KRbH2F4 (space group I422), at 8 GPa | LDA | volume: 11.4 Å³/atom
ZrV2B6 (space group P6/mmm, No. 191) | r²SCAN | density of states within about 0.2 eV of the Fermi level: 0.376 states/eV per atom
Ga4Al2N3P3 (space group C222, No. 21) | r²SCAN | lattice constant a: 4.975 Å | lattice constant b: 14.87 Å | lattice constant c: 4.942 Å | density: 4.248 g/cm³ | mean distance to the nearest neighbour: 2.075 Å
EuP2O4I (space group P4/mmm) | HSE | volume: 14.6 Å³/atom
Hf3Zr2SSe9 (space group P3m1, No. 156) | vdW-DF2 | calculated band gap: 0.60 eV
CdZn3Te2Se2 (space group Pmm2, No. 25) | Stillinger-Weber (force field) | shear modulus (Hill average): 28.03 GPa | Young's modulus (Hill average): 73.30 GPa | highest zone-centre vibration of the computed cell: 308.9 cm⁻¹ | energy of mixing from CdZn3Se4 and CdZn3Te4 in the Pmm2 structure: 15.80 meV/atom | Poisson's ratio (Hill average): 0.308 | longitudinal speed of sound in a polycrystal: 4.245 km/s
TaWPt6 (space group P-6m2, No. 187) | SCAN | density of states within about 0.2 eV of the Fermi level: 0.373 states/eV per atom
zinc-blende SiGe (space group F-43m), +2.25% uniaxial strain along [110] | r²SCAN (remark: without LO-TO splitting) | highest zone-center phonon frequency: 415 cm-1; vs experiment: Si0.5Ge0.5 (diamond-type random alloy, Fd-3m): highest zone-centre phonon 490 cm⁻¹ (film, 300 K, Raman scattering)
TiCuGa2 (space group C2/m, No. 12) | GGA-PBEsol | density of states within about 0.4 eV of the Fermi level: 0.421 states/eV per atom | highest zone-centre vibration of the computed cell: 303.4 cm⁻¹
Ta2CrMn2Fe (space group C2/m, No. 12) | EV93 (remark: doubtful) | density of states within about 0.2 eV of the Fermi level: 0.971 states/eV per atom | spin polarisation near the Fermi level: 5.22 % | largest spin moment on one atom: 1.693 μB
MgTa2Ti (space group P4/mmm) | r2SCAN-L | density of states within about 0.2 eV of the Fermi level: 1.067 states/eV per atom | mean Fermi velocity: 2.586 10⁵ m/s
PdCu4Bi (space group F-43m, No. 216), constrained to the PdCu4Sb lattice | HSE | density of states within about 0.2 eV of the Fermi level: 0.322 states/eV per atom
Sc2CrMn2Fe (space group C2/m, No. 12) | MACE-MPA-0 (machine-learned potential) | bulk modulus: 118 GPa
PdIr2Si2 (space group P-3m1) | HSE | bulk modulus: 216 GPa
Sc2LuAlO6 (space group R-3, No. 148) | r²SCAN | lowest optical phonon at the zone centre (negative if imaginary): 133.3 cm⁻¹ | mean lattice thermal conductivity at 300 K: 10.05 W/(m K) | lattice thermal conductivity across the c axis at 300 K: 10.99 W/(m K) | lattice thermal conductivity along the c axis at 300 K: 8.171 W/(m K) | mean lattice thermal conductivity at 300 K with a single isotope of each element: 10.06 W/(m K)
Cr2FeCoAl8 (space group I4/mmm, No. 139) | HISS (remark: not the ground state) | calculated band gap: 0.00 eV
Zr2TiHfO8 (space group C222, No. 21), constrained to the Zr2TiGeO8 lattice | r²SCAN | calculated band gap: 3.64 eV
FePtNi10 (space group C2/m) | r²SCAN | formation energy: -0.06 eV/atom
TlTeH (space group P-1), +1.6% biaxial strain in the (100) plane | B3LYP (remark: doubtful: the step to a band edge, which was taken from another method's bands, may not hold here) | calculated band gap: 0.75 eV
YScO3 (space group R3c) | GW (G₀W₀@r2SCAN) | calculated band gap: 6.59 eV; vs experiment: YScO3 (phase not stated): band gap 5.8 eV (film, co-sputtered on Ge)
Ca3HgF8 (space group Pm-3m) | PET-MAD-S 1.6 (machine-learned potential) | volume: 13.7 Å³/atom
HgSe (mercury selenide) (space group P3_221, No. 154), uniaxial strain ε = -2.25% along [1-100] | LDA | lowest optical phonon at the zone centre (negative if imaginary): 28.99 cm⁻¹
Sn2TiSe4Te2 (space group C2/m, No. 12), 6 GPa | HSE06+D3(BJ) | calculated band gap: 0.00 eV
YSc2Pt6Pd3 (space group C2/m, No. 12) | GGA-PBEsol | bulk modulus: 196 GPa
Ga3NPAs (space group P3m1, No. 156) | r²SCAN | volume: 18.0 Å³/atom
Ti6In2N (space group Fm-3m, No. 225) | GGA-PBEsol | density of states within about 0.2 eV of the Fermi level: 1.469 states/eV per atom | elastic constant C11: 136.3 GPa | elastic constant C12: 141.3 GPa | elastic constant C44: 79.67 GPa
HfNb2 (space group Cmmm, No. 65), constrained to the TaNb2 lattice | GGA-PBEsol | lowest optical phonon at the zone centre (negative if imaginary): 78.36 cm⁻¹
SrZnP (space group C2/m) | PET-OMat-S (machine-learned potential) | volume: 24.1 Å³/atom
CdLa2 (space group Cmcm) | PET-MAD-S 1.6 (machine-learned potential) (remark: doubtful: it relaxed to a cell whose proportions differ from the given one's by over 8%; without LO-TO splitting) | highest zone-center phonon frequency: 105 cm-1
CsInBr2 (space group R-3m, No. 166) | HSE06+BSE | refractive index at 589 nm with excitons: 2.211
ZrAgGa (space group P-6m2) | LDA | formation energy: -0.40 eV/atom
Li2PdF3Br (space group Amm2, No. 38) | GGA-PBEsol | density of states within about 0.2 eV of the Fermi level: 0.431 states/eV per atom